DFT results

We ran PBE on ZrTi₃O₈ in Cm and found that its volume is 13 Å³/atom.
Experiment gives MoN (P63mc) a volume of 10.01 Å³/atom (diffraction). We ran PET-OMat-S (machine-learned potential) on zinc-blende MoN and found that its volume is 13 Å³/atom.
We ran PBE on SnZnO₂ in P3m1 (at 10 GPa) and found that its volume is 14 Å³/atom.
When LaBiGa2O6 in P4/mmm (at 9 GPa) is calculated with PET-OMat-S (machine-learned potential), the volume is 11 Å³/atom.
When Ni₅Ge₂Si₃ in P4/mmm is calculated with r²SCAN, the volume is 12 Å³/atom.
Experiment gives Cd4SiS6 (Cc) a volume of 22.78 Å³/atom (diffraction). We ran AM05 on Cd₄SiS₆ in Cc and found that its volume is 23 Å³/atom.
We ran PBE on Ti₂YScO₆ in P3m1 (at 3 GPa) and found that its volume is 11 Å³/atom.
We ran PET-OMat-S (machine-learned potential) on Ga₂Al₃P₅ in C2 and found that its volume is 21 Å³/atom.
In experiments on unstrained La3Tl (Pm-3m), the volume is 32.39 Å³/atom (diffraction). We ran CHGNet 0.3.0 (machine-learned potential) on La₃Tl in Pm3̄m (+1.2% biaxial strain in the (001) plane) and found that its volume is 33 Å³/atom.
When Au3CuSn4 in P2/m (-3% uniaxial strain along [001]) is calculated with PET-MAD-S 1.6 (machine-learned potential), the volume is 22 Å³/atom.
Measurements on unstrained CuInTe2 (I-42d) find a volume of 29.33 Å³/atom (diffraction). When CuInTe2 in I-42d (+0.75% biaxial strain in the (110) plane) is calculated with PBE+D4, the volume is 31 Å³/atom.
We ran PBEsol on Cd₅HgSe₆ in P3̄m1 (at 2 GPa) and found that its volume is 22 Å³/atom.